First-principles data

| compound | space group | system | functional | remark | result | measured |
|---|---|---|---|---|---|---|
| AsBiTe<sub>4</sub>Tl<sub>2</sub> | P2/m, No. 10 | Sn<sub>As</sub>, 1-in-4 replacement | MACE-MPA-0 (machine-learned potential) | - | energy of substitution -0.8 eV | - |
| Mg3VRh4 | P4/mmm | (110) surface, 6.5 Å film | r²SCAN | - | surface energy per unit area 1.8 J/m2 | - |
| AlCrMn | I4mm, No. 107 | - | optB88-vdW | - | electronic density of states near the Fermi level (within about 0.4 eV) 0.640 states/eV per atom | - |
| MnCo2Ge | P4/mmm | - | AM05 | doubtful: it includes the strain energy of another functional's geometry | enthalpy of formation -0.2 eV atom⁻¹ | MnCo2Ge (Fm-3m): formation enthalpy -127 kJ/mol, or -0.328 eV per atom (give or take 0.031, at 298 K, by direct synthesis calorimetry) |
| Al<sub>2</sub>C<sub>2</sub>Ti<sub>3</sub>W | P3m1, No. 156 | Zr<sub>Ti</sub> (site 2 of 3), 1-in-12 replacement | r²SCAN | - | electronic density of states near the Fermi level (within about 0.4 eV) 0.371 states/eV per atom | - |
| Ba<sub>2</sub>HgS<sub>3</sub> | Pnma, No. 62 | Sb<sub>S</sub> (site 1 of 3), 1-in-24 replacement | HSE | - | a-axis length 9.025 Å; cell length b 4.384 Å; c-axis length 17.42 Å; mean dopant–neighbour distance over the 2 closest atoms 2.708 Å; ΔV<sub>atom</sub>/V<sub>atom</sub> 1.341 % | - |
| K2SrCr2O8 | R-3m | neutral K vacancy, 26-atom cell | r2SCAN+rVV10 | - | cell spin magnetic moment 0.994 μ_B; maximum local spin moment 0.220 μ_B | - |
| Hf4NbCN4 | R3m | neutral Hf vacancy (site 2 of 4), 30-atom cell, from the pure elements | GGA-PBEsol | doubtful: it relaxed to a cell whose proportions differ from the given one's by over 8% | E<sub>form</sub> 4.2 eV | - |
| cubic CaSiO3 perovskite | Pm-3m | Au substituting for Ca, 1 in 8 | HSE | - | cell spin magnetic moment 1 μ_B; maximum local spin moment 0.571 μ_B | - |
| CrMnIrSi | F-43m | Sn substituting for Si, 1 in 8 | r2SCAN+rVV10 | - | energy of substitution 0.7 eV | - |
| BaCF | C2/m, No. 12 | B<sub>C</sub>, 1-in-8 replacement | r²SCAN | - | computed largest energy gap near the Fermi level 1.767 eV; computed highest occupied to lowest unoccupied eigenvalue gap 1.767 eV | - |
| β-NTa<sub>2</sub> | - | Cd<sub>Ta</sub>, 1-in-18 replacement | r2SCAN+rVV10 | - | energy of substitution 3.3 eV | - |